Simulation summary

With r²SCAN+SOC, we obtain for cubic FeBaO₃ (Pm-3m) (+1.2% biaxial strain parallel to (111)) a magnetic moment of 0.80 μB/atom. In experiments on unstrained FeBaO3 (cubic perovskite, Pm-3m), the saturation moment per atom is 0.7 μB (powder, in a saturating field, magnetisation). With WC, we obtain for Fe₂P₂O₇ (ferrous pyrophosphate) (C2/m) a magnetic moment of 0.73 μB/atom. Calculations on NiCu₂Ir₂ (R-3m) with optB88-vdW yield a magnetic moment of 0.02 μB/atom. Calculations on ScGd₃O (Pm-3m) with HISS (remark: not the ground state) yield a magnetic moment of 4.97 μB/atom. Calculations on Fe₄TiTa (F-43m) with r²SCAN (remark: doubtful) yield a magnetic moment of 1.19 μB/atom. Calculations on PbVO₂ (R-3m) (uniaxially strained by -1% along [11-20]) with PBEsol+SOC yield a magnetic moment of 0.44 μB/atom. Calculations on AlNiCoNb (F-43m) (uniaxially strained by +2% along [111]) with WC yield a magnetic moment of 0.17 μB/atom. Calculations on NiPt (R-3m) (-1% biaxial strain parallel to (11-20)) with optB86b-vdW yield a magnetic moment of 0.47 μB/atom. Experiment gives unstrained Ni0.5Pt0.5 (alloy, Fm-3m) a saturation moment per atom of 0.22 μB (average moment per atom). Calculations on Ni₂PtMnN (P4/mmm) with LDA yield a magnetic moment of 0.00 μB/atom. With LDA, we obtain for KBaV2O6 (Fm-3m) (on the lattice of KBaTa2O6) a magnetic moment of 0.00 μB/atom. Calculations on MnRu3Ga2 (P-3m1) (on the lattice of MnNi3Ga2) with LDA yield a magnetic moment of 0.39 μB/atom. With TM, we obtain for AlRuLa₂O₆ (R-3) a magnetic moment of 0.10 μB/atom.